When MgBe<sub>2</sub>As<sub>2</sub> (P-3m1, trigonal) is calculated with LDA, the average volume per atom is 15.3 Å3/atom. We ran SevenNet-0 (machine-learned potential) on NaAlNb<sub>2</sub>O<sub>6</sub> (P4/mmm, tetragonal) (at 10 gigapascals) and found that its average volume per atom is 12.4 Å3/atom. When Mn2SbPSe6 (R3) (-1.2% biaxial strain in the (0001) plane) is calculated with rVV10, the average volume per atom is 24.0 Å3/atom. We ran PET-OMat-S (machine-learned potential) on alpha-quartz GeO2 (P3121) (at 5 GPa) and found that its average volume per atom is 12.8 Å3/atom. Experimentally, GeO2 (P3121) at ambient pressure has a volume of 13.54 Å³/atom (298 K, diffraction). We ran PET-MAD-S 1.6 (machine-learned potential) on CuAu2Sb2 (I4/mmm) and found that its average volume per atom is 22.0 Å3/atom. We ran GGA-PBE on alpha-cuprous aluminum tetrachloride and found that its average volume per atom is 25.9 Å3/atom. Experimentally, CuAlCl4 (Pna21) has a volume of 25.06 Å³/atom (293 K, diffraction). When wolframite InTaO4 (P2/c) is calculated with SevenNet-0 (machine-learned potential), the average volume per atom is 12.5 Å3/atom. Measurements on it find a volume of 11.98 Å³/atom (diffraction). When Cr<sub>3</sub>InN<sub>4</sub> (Pm-3m, cubic) is calculated with LDA (remark: not the ground state), the average volume per atom is 9.5 Å3/atom. When HfZr<sub>2</sub>SiO<sub>8</sub> (Pmm2, orthorhombic) is calculated with MACE-MPA-0 (machine-learned potential), the average volume per atom is 11.1 Å3/atom. We ran SCAN on PbSiBi<sub>2</sub> (R3m, rhombohedral) and found that its average volume per atom is 35.6 Å3/atom. We ran GGA-PBE on cubic perovskite strontium hafnate and found that its average volume per atom is 14.4 Å3/atom. When Ta<sub>2</sub>NbGe<sub>3</sub> (P-3m1, trigonal) is calculated with LDA, the average volume per atom is 17.2 Å3/atom.